hcp Ag, ε_biax = +1.5% in the (11-20) plane, all other strains zero by DFT-LDA -> density of states within about 0.2 eV of the Fermi energy 0.295 states/eV per atom, average v_F 13.05 10⁵ m/s
TaNbVN3 in P3m1 by GGA-PBEsol -> E_f -1.27 eV per atom
GeSi2 in C2/m by PBE0 -> calculated minimum direct band gap 2.409 eV
Al2GaInS6 in R3 by MACE-MPA-0 (machine-learned potential) -> compression modulus 86 GPa
cubic O3PbTi in Pm-3m, starting symmetry: Pmmm by PBE+U -> mean atomic volume 12.7 A^3/atom [measured: O3PbTi (P4mm): volume = 12.63 Å³/atom (diffraction)]
HfTaN2 in C2/m by PET-OMAD-S (machine-learned potential) -> E_f -1.34 eV per atom
InN4Sc2Y in R3m, biaxially strained by -3.6% in the (0001) plane by GGA-PBEsol -> mean atomic volume 11.7 A^3/atom
O6PbSr2Ti in Amm2 by GGA-PBE (remark: doubtful) -> electron effective mass 0.81 m₀
SiIn in Fm-3m by r²SCAN (remark: without LO-TO splitting) -> top zone-centre optical mode 206 1/cm
WZ InP by GGA-PBE -> G_VRH 30.93 GPa, Hill Young's modulus E_H 79.07 GPa, elastic stiffness coefficient c11 104.3 GPa, elastic stiffness coefficient c12 42.23 GPa, elastic stiffness coefficient c13 30.47 GPa [measured: InP (F-43m): shear modulus = 33 GPa, Young's modulus = 86 GPa]
Al3InO6 in R3, biaxially strained by -1.5% in the (11-20) plane by GGA-PBEsol -> energy relative to the unstrained structure 5.804 meV per atom, ⟨σ_∥⟩ (tension positive) -6.341 GPa
P2S6Zr in Fdd2, biaxially strained by -2.4% in the (100) plane by GGA-PBE -> directionally averaged hole effective mass (harmonic mean) 1.536 m₀
SrPbTi2O6 in Fm-3m by HSE -> calculated minimum direct band gap 3.306 eV
InN7Sc6 in R-3m, ε_biax = +3% in the (0001) plane, all other strains zero by MACE-MPA-0 (machine-learned potential) -> energy relative to the unstrained structure 30.61 meV per atom, ⟨σ_∥⟩ (tension positive) 13.18 GPa
Ga3AlP2As2 in Cm, -0.75% uniaxial strain along [001] by GFN1-xTB (tight binding) -> energy relative to the unstrained structure 0.332 meV per atom, longitudinal stress in uniaxial tension (+) or compression (−) -0.651 GPa
HfO8TiV2 in Cmm2, biaxially strained by -1% in the (010) plane by r²SCAN -> largest atomic spin magnetic moment 1.032 Bohr magnetons, energy relative to the unstrained structure 5.809 meV per atom, ⟨σ_∥⟩ (tension positive) -7.221 GPa